First-principles data

SnCu$_{3}$Sr$_{2}$ in R$\bar{3}$m, No. 166 was studied in vdW-DF2, where its density of states within about 0.2 eV of the Fermi level equals 0.546 states/eV per atom.
Within r2SCAN, Pt$_{3}$Co in Pm$\bar{3}$m, No. 221 (biaxially strained by -1.5% in the (001) plane) is found to have a density of states within about 0.2 eV of the Fermi level of 0.794 states/eV per atom, a mean Fermi velocity of 4.185 10⁵ m/s, a spin polarisation near the Fermi level of -12.29 %, a largest spin moment on one atom of 2.270 μB, an energy relative to the unstrained cell of 6.968 meV/atom and a mean in-plane stress, positive in tension of -5.342 GPa. Measurements on unstrained Pt3Co (Pm-3m) find an ordered moment of 1.64 μB (for Co, polarized neutron diffraction).